In the lab, unstrained CuGaO2 (R-3m) shows a volume of 11.32 Å³/atom (diffraction). According to DFT (PBE), 2H-copper gallium oxide (biaxially strained by +1.5% in the (0001) plane) has a cell volume per atom of 11.7 Å3/atom.
According to GFN1-xTB (tight binding), Si4Ge3C in P-43m has a cell volume per atom of 19.5 Å3/atom.
As measured, NaTaO3 (Pnma) has a volume of 12.54 Å³/atom (diffraction). At the DFT (PBEsol) level, sodium tantalate in R3c shows a cell volume per atom of 11.9 Å3/atom.
According to PET-OMat-S (machine-learned potential), Ni4Hg3Sn3 in P2/m (+1.5% biaxial strain in the (001) plane) has a cell volume per atom of 18.6 Å3/atom.
In the lab, unstrained Cs2O (R-3m) shows a volume of 33.10 Å³/atom (diffraction). At the DFT (LDA) level, anti-CdCl2-type cesium oxide in R-3m (biaxially strained by +1.2% in the (0001) plane) shows a cell volume per atom of 31.0 Å3/atom.
At the CHGNet 0.3.0 (machine-learned potential) level, sodium niobium osmium oxide (Na2NbOsO6) in R-3 shows a cell volume per atom of 11.9 Å3/atom.
According to SevenNet-0 (machine-learned potential), niobium aluminum carbide (Nb3Al3C5) in P6_3/mmc has a cell volume per atom of 11.6 Å3/atom.
At the optB88-vdW level, titanium ruthenium oxide (TiRu3O8) in C2/m (uniaxial strain ε = -2% along [001]) shows a cell volume per atom of 10.7 Å3/atom.